According to HSE06 hybrid DFT, Ta2Nb2C3 (R3m) (superlattice with 4/4 periodicity) has a volume of 12 Å³/atom.
At the PET-OMat-S (machine-learned potential) level, Nb2Mo5W5 (P2/m) (superlattice with 1/1 periodicity) shows a volume of 16 Å³/atom.
At the PET-MAD-S 1.6+D3(BJ) (machine-learned potential) level, Sr2CuBi (Fm-3m) shows a volume of 31 Å³/atom.
According to AM05, TaNi (Pmma) has a volume of 14 Å³/atom.
According to MACE-MPA-0 (machine-learned potential), Ba2Sr2SbBiO (I4mm) (superlattice with 1/1 periodicity) has a volume of 36 Å³/atom.
At the SevenNet-0 (machine-learned potential) level, CdZn2BiSb (P3m1) (superlattice with 3/3 periodicity) shows a volume of 26 Å³/atom.
According to r2SCAN meta-GGA, Cr2P (Fm-3m) (remark: doubtful) has a volume of 15 Å³/atom. Measurements on Cr2P (Imm2) find a volume of 12.10 Å³/atom (diffraction).
At the HSE06 hybrid DFT level, Mg2Cd2Hg2S4TeSe (Cm) (1 + 1 superlattice) shows a volume of 27 Å³/atom.
According to rev-vdW-DF2, ZrVTe4 (P-3m1) (superlattice with 2/2 periodicity) has a volume of 27 Å³/atom.
According to GGA-PBEsol, Mg4RhNi2Ag (R-3m) has a volume of 15 Å³/atom.
According to HSE06+D3, Ge2InGaBi2Se2 (P3m1) (superlattice with 2/2 periodicity) has a volume of 30 Å³/atom.
At the GGA-PBEsol level, Pd4CoNi (P4/nmm) shows a volume of 13 Å³/atom.
According to GGA-PBEsol, RhBiS (P2_13) has a volume of 19 Å³/atom.
At the HISS level, hcp gold shows a volume of 18 Å³/atom. Experiment gives Au (P63/mmc) a volume of 17.77 Å³/atom (diffraction).
At the GGA-PBEsol level, BaSr2TeSeS (P1) (2 + 2 superlattice) shows a volume of 33 Å³/atom.
According to r2SCAN meta-GGA, Nd2MnReGe2 (P-4m2) (superlattice with 1/1 periodicity) (remark: doubtful: the cell isn't fully relaxed) has a volume of 21 Å³/atom.
According to SevenNet-0 (machine-learned potential), Ag2SnAsP (P2/c) (superlattice with 2/2 periodicity) has a volume of 22 Å³/atom.
According to HSE12s, YSiGe (P6/mmm) (superlattice with 3/3 periodicity) has a volume of 20 Å³/atom.
At the r2SCAN meta-GGA level, ZrScCu2Si2 (P21/m) (1 + 1 superlattice) shows a volume of 16 Å³/atom.
According to GGA-PBEsol, Ge2AsP (Amm2) (3 + 3 superlattice) has a volume of 19 Å³/atom.
At the PET-OMAD-S (machine-learned potential) level, Sc3BiSbTe (P2/c) (superlattice with 2/2 periodicity) shows a volume of 25 Å³/atom.
At the vdW-DF3-opt1 level, Hf4ZnSn (P4/nmm) (superlattice with 2/2 periodicity) shows a volume of 20 Å³/atom.
At the HSE06 hybrid DFT level, CaZnP (C2/m) shows a volume of 21 Å³/atom.
At the GGA-PBEsol level, BaSrCuO3 (Pmmm) (superlattice with 1/1 periodicity) shows a volume of 15 Å³/atom.
At the SevenNet-l3i5 (machine-learned potential) level, GdInO3 (gadolinium indate) (P-3m1) (superlattice with 2/2 periodicity) shows a volume of 14 Å³/atom. Experimentally, GdInO3 (P63cm) has a volume of 14.27 Å³/atom (273 K, diffraction).
At the PET-OMat-S (machine-learned potential) level, Zn2STe (I-42d) shows a volume of 24 Å³/atom.
According to SevenNet-0 (machine-learned potential), Hg5ZnSe2Te4 (P3m1) has a volume of 34 Å³/atom.
At the MACE-MPA-0 (machine-learned potential) level, Ta4FeCo (I422) shows a volume of 16 Å³/atom.
According to Stillinger-Weber (force field), CdZnS2 (R3m) has a volume of 22 Å³/atom.
At the r2SCAN meta-GGA level, TaNbZn4Tl2 (P4/mmm) (superlattice with 2/2 periodicity) shows a volume of 17 Å³/atom.
According to GGA-PBEsol, CuRu4 (C2/m) has a volume of 13 Å³/atom.
At the GGA-PBEsol level, MgCdTeSe (P4mm) (superlattice with 2/2 periodicity) shows a volume of 24 Å³/atom.